wurtzite GaN with Mg on 12.5% of the cation sites and Hf on 12.5% of the cation sites, stress-free, one quasi-random Ga36Mg6Hf6N48 cell / DFT-LDA (remark: not checked against measurements) / lattice constant a 3.230 Å / lattice constant c 5.157 Å
BaZnSi (space group P63/mmc) / r2SCAN meta-GGA / lattice constant a 4.353 Å / lattice constant c 9.833 Å [lab value: a = 4.387, c = 9.683 Å (diffraction)]